First-principles data

According to DFT-PBE, orthorhombic CrCTe (100) (space group Pmn2₁, No. 31) (d_slab = 5.1 Å) has a mean distance to the nearest neighbour of 1.991 Å, a distance between the film's outermost nuclei of 5.041 Å and a shortest distance between two atoms of 1.905 Å.
At the DFT-PBE level, a (10-10) film of SnCu (about 7 Å thick, with Al for the outermost Sn) (remark: doubtful) shows a density of states within about 0.2 eV of the Fermi level of 0.383 states/eV per atom.
According to DFT-r2SCAN, silver subfluoride (Ag₂F) (space group P-3m1, No. 164) has a volume of 15 Å³ per atom. As measured, it has a volume of 14.56 Å³/atom (diffraction).
According to DFT-PBE, neutral Va_Sb in zinc-blende aluminum antimonide (32-atom supercell) has a theoretical gap between filled and empty levels of 0.000 eV.
According to HSE06@PBE, the (11-20) surface of Ca2SeTe (space group R3m) (7.1 Å film) has a theoretical smallest direct gap of 3.064 eV.
At the DFT-PBE level, monoclinic Zn₆SSe₅ (space group Cm, No. 8) shows a bulk modulus of 59 GPa.
According to r2SCAN+rVV10, neutral Va_Cd (site 3 of 6) in trigonal Cd₃SSe₂ (space group P3m1, No. 156) (36-atom supercell) (remark: doubtful: the moment doesn't fit the electron count, so bands are partly filled on this k-mesh) has a net spin moment of the cell of 1.467 μB and a largest spin moment on one atom of 0.181 μB.
According to DFT-PBEsol, tetragonal WSiO₄ (space group I4₁md, No. 109) has a formation energy of -2.2 eV per atom.
At the DFT-PBEsol level, Sb_P in tetragonal LiFeP (space group P4/nmm, No. 129) (sublattice concentration 1/8) shows a lattice constant a of 3.681 Å, a lattice constant c of 5.921 Å, a mean distance from the doped site to its 4 nearest neighbours of 2.469 Å and a change in volume per atom of 3.505 %.
According to DFT-PBE, rhombohedral perovskite lanthanum gallate (11-20) (d_slab = 8.4 Å) has a mean distance to the nearest neighbour of 2.039 Å, a distance between the film's outermost nuclei of 7.559 Å and a shortest distance between two atoms of 1.903 Å.
At the PET-OMat-S (machine-learned potential) level, monoclinic Mg₂CdHgTe₄ (space group Cm, No. 8) shows a bulk modulus of 35 GPa.
At the DFT (LDA) level, NiCuAl2 (space group P4/mmm) shows a density of states within about 0.2 eV of the Fermi level of 0.220 states/eV per atom and a mean Fermi velocity of 9.447 10⁵ m/s.
According to MACE-MPA-0+D3(BJ) (machine-learned potential), a sheet of Cu2WS2Se2 (space group Fmm2) (1 layer) has a formation energy of -0.2 eV per atom.
At the DFT-PBE level, monoclinic Nb₂W₂Mo (100) (space group C2/m, No. 12) (d_slab = 12.9 Å) (remark: doubtful: it includes the strain energy of another functional's geometry) shows a surface energy of 2.8 J/m².
At the DFT-PBE level, cubic ordered PbSe₀.₇₅S₀.₂₅ (space group Pm-3m, No. 221) shows a bulk modulus of 48 GPa.
At the DFT-HSE06 level, an ultrathin sheet of SrBiTe₂F (remark: doubtful: the k-mesh, or the interpolation on it, may be too coarse) shows an electron affinity of 4.5 eV.
According to DFT (LDA), a sheet of AgP2BiSe6 (space group R-3) (2 layers) has an electron affinity of 4.4 eV.
At the DFT (LDA) level, Al substituting for Ge in α-quartz GeO2 (space group P3221) (16.7% Al) shows a net spin moment of the cell of 1 μB and a largest spin moment on one atom of 0.270 μB.
At the r2SCAN+rVV10 level, the (11-20) surface of InBP2 (space group R3m) (7.3 Å film) shows an ionization energy of 5.2 eV.
At the DFT-r2SCAN level, Zr_Ti in rhombohedral La₂TiBiO₆ (space group R3, No. 146) (sublattice concentration 1/4) shows a theoretical widest gap near the Fermi level of 1.482 eV and a theoretical gap between filled and empty levels of 0.996 eV.
At the DFT (LDA) level, trigonal Co₂Ni (0001) (space group P-3m1, No. 164) (d_slab = 12.0 Å) (remark: doubtful: it includes the strain energy of another functional's geometry) shows a surface energy of 3.0 J/m².
At the DFT-PBE level, SnSi2Ge3 (space group P3m1) shows a lattice constant a of 4.102 Å and a lattice constant c of 10.08 Å.
According to DFT-PBE, rhombohedral Fe₂Co₂PdPtMn₂ (space group R3m, No. 160) has a density of 9.935 g/cm³, a mean distance to the nearest neighbour of 2.520 Å, a lattice constant a of 2.751 Å, a lattice constant c of 49.05 Å and a mean distance from Mn to its 12 nearest neighbours of 2.687 Å.
According to DFT-PBEsol, orthorhombic Ge₂N₂O (110) (space group Cmc2₁, No. 36) (d_slab = 9.8 Å) has a theoretical smallest direct gap of 2.123 eV.